Simulation summary

[r2SCAN] KNaSe6At2 [R3] (remark: without LO-TO splitting): ω_max(Γ) = 264 cm^-1
[HSE06] Zn₂InNO₂ [Cmc2₁] (remark: without LO-TO splitting): ω_max(Γ) = 604 cm^-1
[rSCAN] CsLiSe [P4/nmm] (remark: without LO-TO splitting): ω_max(Γ) = 347 cm^-1
[PBEsol] BaCaCuAl [R3m] (remark: without LO-TO splitting): ω_max(Γ) = 265 cm^-1
[PET-OMat-S+D3(BJ) (machine-learned potential)] MgCd₂Hg₂Te₅ [R3m], under biaxial strain of -1% in the (0001) plane (remark: without LO-TO splitting): ω_max(Γ) = 266 cm^-1
[r²SCAN+D3(BJ)] Hf₂S₃Se [Pm], -2.25% biaxial strain in (100), no Poisson relaxation (remark: without LO-TO splitting): ω_max(Γ) = 338 cm^-1
[r2SCAN] AgCuIn₂Te₄ [I4̄2m], under biaxial strain of +2% in the (001) plane (remark: without LO-TO splitting): ω_max(Γ) = 168 cm^-1
[PBEsol] MgZrMn₄ [F4̄3m] (remark: without LO-TO splitting): ω_max(Γ) = 332 cm^-1
[PBEsol] Rh5Cd [P4/mmm], +2.4% uniaxial strain along [110], other dimensions held (remark: without LO-TO splitting): ω_max(Γ) = 228 cm^-1
[r2SCAN] calcium disilicide (CaSi₂) [P4₃32] (remark: without LO-TO splitting): ω_max(Γ) = 457 cm^-1 [experiment: CaSi2 (layered Zintl phase, R-3m): highest zone-centre phonon = 415 cm⁻¹ (powder, Raman spectroscopy)]
[PBEsol] K₂LiTlCl₆ [Fm3̄m] (remark: without LO-TO splitting): ω_max(Γ) = 283 cm^-1
[r2SCAN] CuHg2InTe4 [I-42m] (remark: without LO-TO splitting): ω_max(Γ) = 161 cm^-1
[SevenNet-0 (machine-learned potential)] Pb₄SSe₂Te [Cmmm] (remark: without LO-TO splitting): ω_max(Γ) = 149 cm^-1
[optB88-vdW] CsLaTe2 [R-3m] (remark: without LO-TO splitting): ω_max(Γ) = 141 cm^-1
[HSE06] Sn₃Ge₂Si [I4̄m2] (remark: without LO-TO splitting): ω_max(Γ) = 346 cm^-1
[HSE06] In₄Al₂AsPSb₄ [C2] (remark: without LO-TO splitting): ω_max(Γ) = 346 cm^-1
[r2SCAN] BaTiIrIn [F4̄3m] (remark: without LO-TO splitting): ω_max(Γ) = 167 cm^-1
[PBEsol] rubidium lead iodide (RbPbI₃) [I4/mcm], keeping the CsPbI₃ lattice (remark: without LO-TO splitting): ω_max(Γ) = 112 cm^-1
[PBEsol] Be₆S₅O [P31m], under biaxial strain of +1.6% in the (0001) plane (remark: without LO-TO splitting): ω_max(Γ) = 663 cm^-1
[r2SCAN] Ba₄SeS₂Te [Pmmm], +1.5% strain along [001], no Poisson relaxation (remark: without LO-TO splitting): ω_max(Γ) = 191 cm^-1
[HSE06] Tl3In2Cl2Br3 [Cm] (remark: without LO-TO splitting): ω_max(Γ) = 116 cm^-1
[MACE-MPA-0 (machine-learned potential)] RuPd₅ [P6̄2m], ε_[112̄0] = +1.5%, uniaxial (remark: without LO-TO splitting): ω_max(Γ) = 175 cm^-1
[LDA] CuSiAsS [R3m] (remark: without LO-TO splitting): ω_max(Γ) = 557 cm^-1
[PET-OMAD-S (machine-learned potential)] ScB₃N₄ [P4̄3m] (remark: without LO-TO splitting): ω_max(Γ) = 1004 cm^-1